First-principles data

* SnGeO4 (Cmmm): DFT (PBE) (remark: without LO-TO splitting) maximum zone-center phonon frequency (no LO-TO splitting) 744 cm-1
* ordered AlP0.5As0.5 (R3m, No. 160): PET-MAD-S 1.6 (machine-learned potential) (remark: without LO-TO splitting) maximum zone-center phonon frequency (no LO-TO splitting) 413 cm-1
* HfO8Ti2W (Pm, No. 6): SevenNet-0 (machine-learned potential) (remark: without LO-TO splitting) maximum zone-center phonon frequency (no LO-TO splitting) 689 cm-1
* TaNbSb2 (Imm2): PET-OMAD-S (machine-learned potential) (remark: without LO-TO splitting) maximum zone-center phonon frequency (no LO-TO splitting) 248 cm-1
* CdZnSc4O8 (F-43m), on the lattice of CdZnIn4O8: DFT (PBEsol) (remark: without LO-TO splitting) maximum zone-center phonon frequency (no LO-TO splitting) 582 cm-1
* ScBN2 (R3m): MACE-MPA-0 (machine-learned potential) (remark: without LO-TO splitting) maximum zone-center phonon frequency (no LO-TO splitting) 911 cm-1
* HgZnSe2 (P63mc): PET-MAD-S 1.6 (machine-learned potential) (remark: without LO-TO splitting) maximum zone-center phonon frequency (no LO-TO splitting) 227 cm-1
* Br3CsV (P63/mmc, No. 194): SevenNet-l3i5 (machine-learned potential) (remark: not the ground state; without LO-TO splitting) maximum zone-center phonon frequency (no LO-TO splitting) 211 cm-1
* IScSe2Sn (I-4m2, No. 119): DFT (PBE) (remark: without LO-TO splitting) maximum zone-center phonon frequency (no LO-TO splitting) 238 cm-1
* ordered Ge0.5Sn0.5TiC (P3m1, No. 156): PET-MAD-S 1.6 (machine-learned potential) (remark: without LO-TO splitting) maximum zone-center phonon frequency (no LO-TO splitting) 702 cm-1
* InGa3Sb4 (R3m): PET-OMat-S (machine-learned potential) (remark: without LO-TO splitting) maximum zone-center phonon frequency (no LO-TO splitting) 206 cm-1
* C2HfSi (R3m, No. 160), (0001) in-plane biaxial strain of +1.5%: DFT (PBE) (remark: without LO-TO splitting) maximum zone-center phonon frequency (no LO-TO splitting) 756 cm-1
* BiBrPbZn (P-6m2, No. 187): DFT-LDA (remark: without LO-TO splitting) maximum zone-center phonon frequency (no LO-TO splitting) 314 cm-1
* Co4NiPd3 (Amm2, No. 38): EAM (force field) (remark: without LO-TO splitting) maximum zone-center phonon frequency (no LO-TO splitting) 269 cm-1
* gallium arsenide (GaAs): DFT (r2SCAN) (remark: without LO-TO splitting) maximum zone-center phonon frequency (no LO-TO splitting) 270 cm-1; vs experimental value: highest zone-centre phonon 267.5 cm⁻¹ (zone-centre TO phonon)
* GeN4Si2 (P21/m, No. 11): DFT (PBEsol) (remark: without LO-TO splitting) maximum zone-center phonon frequency (no LO-TO splitting) 1010 cm-1
* wurtzite lithium bromide: DFT (PBEsol) (remark: without LO-TO splitting) maximum zone-center phonon frequency (no LO-TO splitting) 335 cm-1; vs experimental value: LiBr (Fm-3m): highest zone-centre phonon 171 cm⁻¹ (film, 295 K, far-infrared transmission minimum)
* cubic perovskite CaMoO3: PET-OMAD-S (machine-learned potential) (remark: without LO-TO splitting) maximum zone-center phonon frequency (no LO-TO splitting) 685 cm-1
* rock-salt TiN (Fm-3m), -1.5% biaxial strain in the (001) plane: MEAM (force field) (remark: without LO-TO splitting) maximum zone-center phonon frequency (no LO-TO splitting) 590 cm-1
* hexagonal Ge2Sb2Te5 (P-3m1): DFT-LDA (remark: without LO-TO splitting) maximum zone-center phonon frequency (no LO-TO splitting) 172 cm-1; vs experimental value: Ge2Sb2Te5 (alloy, P-3m1): highest zone-centre phonon 173.4 cm⁻¹ (Raman scattering at 633 nm)
* ordered W0.5Mo0.5S2, 2D sheet: DFT (PBE) (remark: without LO-TO splitting) maximum zone-center phonon frequency (no LO-TO splitting) 447 cm-1
* NbRu (P-6m2), on the lattice of MoRu: MACE-MPA-0 (machine-learned potential) (remark: without LO-TO splitting) maximum zone-center phonon frequency (no LO-TO splitting) 176 cm-1
* GaIn2N4Y (I4/mmm, No. 139): MACE-MPA-0 (machine-learned potential) (remark: without LO-TO splitting) maximum zone-center phonon frequency (no LO-TO splitting) 523 cm-1
* STaTe, 2D sheet, +1% in-plane biaxial strain: SevenNet-0 (machine-learned potential) (remark: without LO-TO splitting) maximum zone-center phonon frequency (no LO-TO splitting) 253 cm-1